compound, symmetry, case, functional, result, measured
ZrO2 (zirconium dioxide), "Pca21, orthorhombic", -, TASK, computed smallest valence-to-conduction band gap at the same k-point 5.164 eV, "ZrO2 (monoclinic, P21/c): smallest direct gap = 5.3 eV (electron energy loss spectroscopy)"
MgHfRuPt, "F-43m, cubic", -, PBEsol, frequency of the lowest Γ-point optical mode (negative values denote imaginary frequencies) 150.8 cm⁻¹; electron-phonon coupling constant λ 0.055; electron mean free path at 300 K 46.58 nm, -
B11 TiAu, "P4/nmm, tetragonal", "uniaxial strain ∥ [001]: +2.4%, transverse dimensions constant", LDA, electronic DOS in a window of about ±0.2 eV centered on the Fermi energy 0.550 states/eV per atom; ⟨vF⟩ 4.166 10⁵ m/s, -
Nb2MoAu2, "I4/mmm, tetragonal", -, LAK, atomic volume 18.1 A^3/atom, -